Calculated properties

Q: What does DFT-LDA give for Zn4SSe3 (No. 115)?
A: The computed E_gap is 1.25 eV.

Q: What does WC give for CuAu-ordered GaAlAs2?
A: The computed E_gap is 0.96 eV.

Q: What does DD-r2SCANH give for Al3As2Sb (I-4m2) (-3% biaxial strain in the (001) plane)?
A: The computed E_gap is 1.61 eV.

Task: estimate the r2SCAN meta-GGA result for HfNbC2 (R3m).
Answer: computed E_gap 0.00 eV

Task: estimate the HSE06 hybrid DFT result for In3Al3Sb2As4 (P3m1).
Answer: computed E_gap 0.86 eV

Task: estimate the HSE06 hybrid DFT result for InGaAsSb (P4mm) (+1.5% biaxial strain in the (001) plane).
Answer: computed E_gap 0.00 eV

Q: What does HISS give for La2CuAl7 (P4mm)?
A: The computed E_gap is 0.00 eV.

Q: What does optB86b-vdW give for Ba3RhO6 (No. 12) (remark: not the ground state)?
A: The computed E_gap is 0.00 eV.

Q: What does DD-RSH-CAM give for InAlN2 (No. 160) (under biaxial strain of -0.8% in the (10-10) plane)?
A: The computed E_gap is 2.16 eV.
As measured, Al0.5In0.5N (alloy, wurtzite, P63mc) has an optical gap of 2.56 eV (film, sputtered on sapphire, degenerate n-type 10^20-10^21 cm-3, Burstein-Moss shifted).

Q: What does HSE06 hybrid DFT give for MgCdTe2 (No. 31)?
A: The computed E_gap is 2.30 eV.

Q: What does rVV10 give for AlTe (No. 12)?
A: The computed E_gap is 0.76 eV.

Q: What does GGA-PBEsol give for GaAlSb2 (No. 156) (+2% uniaxial deformation along [0001], cell otherwise fixed) (remark: doubtful: the gap is so narrow that the bands may be crossed or inverted)?
A: The computed E_gap is 0.13 eV.

Q: What does SCAN give for Cs2RbAsF6 (No. 225)?
A: The computed E_gap is 4.87 eV.

Task: estimate the DD-PBE0 result for SrZnC2O6 (R-3) (+0.75% biaxial strain in the (10-10) plane).
Answer: computed E_gap 8.00 eV

Q: What does DFT-LDA give for SrCa2O3 (No. 164) (at p = 12 GPa)?
A: The computed E_gap is 3.12 eV.

Q: What does HSE06 hybrid DFT give for Ca3SnSe4 (No. 123) (biaxially strained by -2.4% in the (001) plane, cell otherwise fixed)?
A: The computed E_gap is 0.50 eV.

Task: estimate the QSGW result for GaTaO4 (Cmmm) (+3% uniaxial strain along [100], other dimensions held).
Answer: computed E_gap 4.56 eV
In experiments on unstrained GaTaO4 (P2/c), the band gap is 4.61 eV (powder, diffuse reflectance).

Task: estimate the HSE06+D3 result for SiH (R-3m).
Answer: computed E_gap 2.87 eV

Task: estimate the M05 result for GaAlB2N4 (No. 6).
Answer: computed E_gap 6.42 eV

Q: What does GW (G0W0@r2SCAN) give for vacancy-ordered layered perovskite Cs3Bi2Br9?
A: The computed E_gap is 4.21 eV.
Experiment gives Cs3Bi2Br9 (P-3m1) a band gap of 2.56 eV (undoped).

Task: estimate the r2SCAN meta-GGA result for ScIr2CuB2 (No. 65).
Answer: computed E_gap 0.00 eV

Task: estimate the evGW0@r2SCAN result for Rb5NaSOTe (No. 99).
Answer: computed E_gap 2.47 eV

Task: estimate the HSE06 hybrid DFT result for LaAuO2 (No. 166) (biaxially strained by +1.5% in the (0001) plane, cell otherwise fixed).
Answer: computed E_gap 3.70 eV

Q: What does r2SCAN+D3(BJ) give for Mg2WRh3 (No. 123)?
A: The computed E_gap is 0.00 eV.